At the DFT-PBE level, BaThIr$_{7}$ [R$\bar{3}$m] shows an energy of formation of -0.29 eV per atom. At the DFT-r2SCAN level, the (001) surface plane of LaThN$_{2}$ [I4$_{1}$/amd] shows a work function of 2.08 eV. At the DFT-r2SCAN level, AcPdSi$_{3}$ [I4mm] shows a net moment of 0.00 μB per atom. According to DFT-PBE, the (100) surface plane of La$_{2}$Pt$_{2}$Cd [P4/mbm] has a surface energy of 0.88 J/m². According to HSE06, with the vacuum from r2SCAN+rVV10, the (001) surface plane of Hf$_{2}$Br$_{6}$Cl [P$\bar{1}$] (against: TiO2) has an ionisation energy by HSE06 of 5.06 eV and an electron affinity by HSE06 of 3.94 eV. At the DFT code (r2SCAN) level, 40% GaP-alloyed GaAs:Be (N_Be = 10^19.05 cm⁻³, T$_{growth}$ = 850 °C, anion share = 0.4) shows a log10 of the holes per cm³ of 19.05, a log10 of the solubility per cm³ of 20.34 and a supersaturation of -0.614 eV. At the DFT-r2SCAN level, Ag$_{2}$Pt$_{2}$O$_{3}$ [I4$_{1}$/amd] shows a density of 10.41 g/cm³, an energy above competing phases of 93 meV/atom and a cohesive energy of 3.99 eV/atom. At the DFT-HSE06 level, Ca3Sb2 [Pnma] shows a calculated band gap of 1.22 eV. According to DFT-PBEsol, Mn$_{3}$InC [Pm$\bar{3}$m] has a density of 8.44 g/cm³ and a states at Fermi level of 0.77 per eV per atom. According to DFT-r2SCAN, Al$_{3}$BO$_{6}$ [P2$_{1}$] has an energy of formation of -3.11 eV per atom. According to PET-MAD, on structures that it relaxed and DFT didn't, the (0001) surface plane of CuGa [P6/mmm] (remark: on the Ga side of (0001), nearest to Ga) has a barrier to splitting gaseous H2 by a learned potential, which relaxed the structures of 0.71 eV, a transition-state energy for splitting H2 by a learned potential, which relaxed the structures of 0.71 eV and an energy of H2's fragments side by side by a learned potential, which relaxed the structures of 0.27 eV. According to r2SCAN+rVV10, CdBrCl [Pnma] has a volume of 26.4 Å³ per atom. According to DFT-r2SCAN, BaZr(BO$_{3}$)$_{2}$ [R$\bar{3}$] has an energy of formation of -3.18 eV per atom. At the r2SCAN+rVV10 level, Y$_{4}$C$_{2}$PI [R$\bar{3}$m] shows a calculated band gap of 0.11 eV. According to r2SCAN+U, at the ground state's structure, SrSiF$_{6}$ [P4$_{2}$/mcm] has an estimated depth of Eu²⁺'s 5d level below the conduction band of 1.08 eV. According to our DFT code (PBE), the Ag$_{3}$Pd overlayer on Pd(111) (+0.8% strain, 90 °C) has a d-band centre of -3.60 eV, a lowest exchange energy with the second layer of 0.12 eV, a M-CO stretch of atop CO of 447 cm⁻¹ and a CO coverage of 0.25 ML. According to a hybrid's calculation of manganese's light (HSE06 ΔSCF on r2SCAN+U's structure, scaled to measurement), Ca$_{3}$(CN$_{2}$)S$_{2}$ [P$\bar{3}$m1] has an energy of Mn²⁺'s emission of 2.11 eV. At the r2SCAN+rVV10 level, Ba$_{4}$SbI$_{5}$ [Immm] shows a volume of 47.8 Å³ per atom. At the DFT-r2SCAN level, the (010) surface plane of BaLuSnS [Cmcm] shows a work function of 1.07 eV. At the HSE06, with the vacuum from r2SCAN+rVV10 level, the (010) surface of BiCl3 [Cmcm] (against: GaAs) shows an ionisation energy by HSE06 of 8.57 eV and an electron affinity by HSE06 of 4.81 eV. According to DFT-r2SCAN, Mg2SmSi2 [P4/mmm, tetragonal] has an energy of formation of -0.47 eV per atom. At the r2SCAN+rVV10 level, the (0001) surface plane of Li$_{2}$ZrN$_{2}$ [P$\bar{3}$m1] shows a surface energy of 0.70 J/m². According to a learned potential, harmonic, on a structure that the potential relaxed and DFT didn't, ordered Cs$_{0.5}$Li$_{0.5}$Br [P4/nmm] has a lowest optical phonon at Γ (negative if imaginary) by a learned potential of 29 cm⁻¹, a highest phonon at Γ without the LO shift by a learned potential of 363 cm⁻¹, a lowest phonon among the waves that double the cell (negative if imaginary) by a learned potential of 14 cm⁻¹, a most imaginary phonon (negative, or 0 if there is none) by a learned potential of 0 cm⁻¹, a top of the phonon spectrum by a learned potential of 379 cm⁻¹ and a mean phonon frequency by a learned potential of 120 cm⁻¹. At the DFT-r2SCAN level, YTiNbO$_{6}$ [Cm] shows an energy of formation of -3.39 eV per atom. At the DFT-r2SCAN level, double perovskite Ba$_{2}$ScTaO$_{6}$ [Fm$\bar{3}$m] shows a shear modulus of 103 GPa and a Young's modulus of 255 GPa. According to HSE06, with the vacuum from r2SCAN+rVV10, the (0001) surface of AgScP2S6 [P-31c] has an ionisation energy by HSE06 of 6.70 eV and an electron affinity by HSE06 at the most stable face of 3.76 eV. At the VASP (PBEsol) level, 10^20.15 cm⁻³ Ga-doped germanium grown at a temperature of 900 °C (remark: in holes, at the solubility limit) shows a log10 of the doping limit per cm³ of 20.96. At the DFT-PBE level, the (001) surface plane of CsBa$_{4}$Au$_{5}$ [Cmcm] shows a surface energy of 0.23 J/m². According to DFT-r2SCAN, Na$_{2}$Ca$_{2}$Ta$_{3}$O$_{10}$ [I4/mmm] has a net moment of 0.00 μB per atom. At the DFT-r2SCAN level, beta-V$_{2}$N [P$\bar{3}$1m] shows a volume of 10.3 Å³ per atom. According to r2SCAN+rVV10, Rb2Sn2O3 [P21] has a density of 4.45 g/cm³ and a cohesive energy of 4.03 eV/atom. According to our DFT code (r2SCAN), the 4H polytype of SiC containing 10^20.7 Al dopant atoms/cm³ after growth at 2000 °C in a 10^−1 bar hydrogen ambient with anion share 1 (remark: hydrogen from H2 or its compound with the anion, whichever gives it the lower chemical potential) has a log10 of the holes per cm³ of 20.70, an acceptor level of 0.160 eV and a supersaturation of 0.213 eV.